Computed values

Formula  Space group  Theory  Volume [A^3/atom]  experiment
Ti3MoIr2  Cmmm  N12  15  -
Tl3InP2Bi2  C2  PBEsol  33  -
ZrRuCo2C  P4/mmm  r²SCAN+rVV10  12  -
La4Se3SAt4  Cm  r²SCAN+D3(BJ)  38  -
ZrV2O4  Imma  PBEsol  10  -
HfTa3Ga2N2  P3m1  PBEsol  14  -
NaAlI4  I-4  N12  56  NaAlI4 (Pnma): volume 41.29 Å³/atom (diffraction)
YSc2In2N5  Cm  r2SCAN  13  -